Calculated properties

MgZnO2 in P3m1 / GGA-PBEsol / lattice parameter a: 3.267 Å / unit-cell parameter c: 5.130 Å / mass density: 4.261 g/cm3 / average nearest-neighbour interatomic distance: 1.973 Å / minimum interatomic distance: 1.965 Å
wurtzite CdSe, neutral selenium vacancy, 36 atoms per supercell / PBE0@PBE / computed width of the largest electronic gap close to E_F: 2.791 eV / computed energy gap between occupied and unoccupied states: 2.791 eV [observed: undoped CdSe (P63mc): band gap = 1.7 eV (300 K)]
rock-salt ZnO in Fm-3m / LDA / bulk modulus K: 222 GPa [observed: bulk modulus = 194 GPa (powder, 300 K, high-pressure X-ray diffraction)]
tetragonal WB, (110) surface, 6.6 Å thin film / GGA-PBEsol / workfunction: 4.71 eV
SiSn in R3m, Sb substituting for Sn (site 4 of 5), 20% Sb / GGA-PBEsol / lattice parameter a: 4.191 Å / unit-cell parameter c: 53.38 Å / average distance from the impurity site to the 4 nearest atoms: 2.849 Å / volume change per atom: 0.922 %
In3PAsSb in Cm, (010) surface, 8.7 Å film / HSE / computed minimum direct band gap: 1.679 eV
Cu₆PtCo in P4/mmm / GGA-PBE / lattice parameter a: 3.693 Å / unit-cell parameter c: 7.257 Å
Al₄As₃P in P-43m, aluminum-site nickel, 1 of 16 replaced / LDA (remark: doubtful: the moment doesn't fit the electron count, so bands are partly filled on this k-mesh) / total spin moment per cell: 1.892 Bohr magnetons / maximum spin magnetic moment on a single atom: 0.916 Bohr magnetons